Sr2ZnGeN [P21/m, no. 11], (010) facet, 5.6-Å-thick slab by GGA-PBEsol => average DOS within approximately ±0.2 eV of the Fermi level 0.283 states/eV per atom
intermetallic V4Fe4Ir5 [I4/m, no. 87], (100) facet, 4.7-Å-thick slab by GGA-PBEsol (remark: doubtful) => mean nearest-neighbour (NN) spacing 2.394 Å, z_max − z_min of the slab's atomic positions 4.578 Å, minimum nearest-neighbour distance 2.225 Å
intermetallic MgNbOsGa [F-43m, no. 216], neutral niobium on the magnesium site, 32-atom simulation cell by DD-RSH-CAM (remark: doubtful) => cell spin magnetic moment 0.499 μB, highest spin moment of any atom 0.222 μB
AlGeP [P3m1, no. 156], (11-20) facet, 7.8-Å-thick slab by r2SCAN meta-GGA => VBM depth below vacuum 5.28 eV
Cs2SnBr4I2 [I4/mmm, no. 139], (101) facet, 12.8-Å-thick slab by HSE06 hybrid DFT => theoretical electronic band gap 2.18 eV; vs measured: Cs2SnBr4I2 (alloy, Fm-3m): band gap 1.63 eV (film, from diffuse reflectance spectra)
stannite Cu2HgSiTe4 [I-42m], (100) surface, 12.2 Å film by HSE12 => theoretical minimum vertical band gap 0.799 eV
HfNb2Zr3GeSi2 [Amm2, no. 38] by HSE06 hybrid DFT => volume per atom 18.6 Å^3/atom
ZrSnS4 (zirconium tin sulfide) [P21, no. 4], (100) facet, 18.7-Å-thick slab by HSE12 => theoretical minimum vertical band gap 1.674 eV
intermetallic Zr3PdHg4 [I4/mmm, no. 139] by rSCAN (remark: doubtful: it includes the strain energy of another functional's geometry) => E_form -0.18 eV atom⁻¹
MgCdHgTe3 [P-4m2], In substituting for Cd, 1 in 4 by HSE06 hybrid DFT => theoretical largest gap near E_F 1.022 eV, theoretical energy gap between occupied and unoccupied states 0.000 eV
CsO3Br [R3m], Se substituting for Br, 1 in 9 by HSE06 hybrid DFT => lattice parameter a 6.579 Å, c-axis lattice parameter 8.554 Å, ⟨d⟩ from the doped site to its 3 NNs 1.648 Å, relative variation of the volume per atom 0.281 %
Ac4O4BrCl3 [I4mm, no. 107] by DFT-LDA (remark: doubtful: it includes the strain energy of another functional's geometry) => enthalpy of mixing ΔH_mix from the P4/nmm end members AcOBr and AcOCl 5.347 meV per atom
intermetallic NbNi3 [P63/mmc, no. 194], (0001) facet, 4.3-Å-thick slab by GGA-PBEsol => E_vac − E_F 4.99 eV
Hg2MgBe2Se3Te2 [Cm, no. 8] by mTASK => onset energy of strong light absorption (abs. coeff. 10/μm) 2.738 eV, reflectivity R(λ = 589 nm) 22.18 %, refractive index at 589 nm 2.768, extinction coefficient at 589 nm 0.173, refractive index at 193 nm 2.736, extinction coefficient at 193 nm 0.937
Zr8N3O2 [C2/m, no. 12], (110) facet, 11.0-Å-thick slab by HSE06 hybrid DFT (remark: doubtful: it includes the strain energy of another functional's geometry) => surface energy 1.90 J/m^2
intermetallic MoMnFeAl [P4mm, no. 99], titanium replacing manganese, 1 of 8 replaced by DFT-LDA => average DOS within approximately ±0.4 eV of the Fermi level 0.772 states/eV per atom